- Hf3Mg3NiPd5 in No. 35: PBEsol average DOS within approximately ±0.4 eV of the Fermi level 0.588 states/eV per atom, max. Γ phonon freq. (computed cell) 268.4 cm-1, mixing enthalpy with respect to P4/mmm MgHfPd2 and P4/mmm MgHfNi2 1.206 meV per atom
- rutile-type O2Zr, pressure: 8 GPa: HSE06 calculated minimum direct band gap 5.275 eV; vs measured: O2Zr (monoclinic, P21/c) at ambient pressure: smallest direct gap 5.3 eV (electron energy loss spectroscopy)
- ordered MgLaCuSi1.5Ge0.5 in No. 5: PBEsol E_form -0.5 eV atom⁻¹
- CaCdGe in No. 129: LDA average DOS within approximately ±0.4 eV of the Fermi level 0.254 states/eV per atom
- As5Au3In2 in No. 160, at the lattice parameters of In2Au3Sb5: r2SCAN (remark: without LO-TO splitting) maximum zone-center phonon frequency (no LO-TO splitting) 163 cm-1
- TiRuAl4 in Amm2: PBEsol E_form -0.4 eV atom⁻¹
- As2BaBeSr in No. 36: HSE06 (remark: doubtful: the gap is so narrow that the bands may be inverted) effective mass of electrons 0.58 m_0
- Pt2SSe5Zr in No. 8: r2SCAN+rVV10 mh* (harmonic average over directions) 0.583 m_0
- AsLa3S2 in No. 71: HSEsol (remark: without LO-TO splitting) maximum zone-center phonon frequency (no LO-TO splitting) 252 cm-1
- AuCa2Zn6 in No. 164: PBEsol C11 95.66 GPa, C12 47.95 GPa, C13 62.40 GPa, C33 92.81 GPa, C44 20.53 GPa
- ordered K0.5Na2.5H2F in No. 8: r2SCAN+D3(BJ) effective mass of electrons 0.57 m_0
- CN3Nb2Ta2 in No. 156, at the lattice parameters of Nb2Mo2CN3: r2SCAN calculated band gap Eg 0.0 eV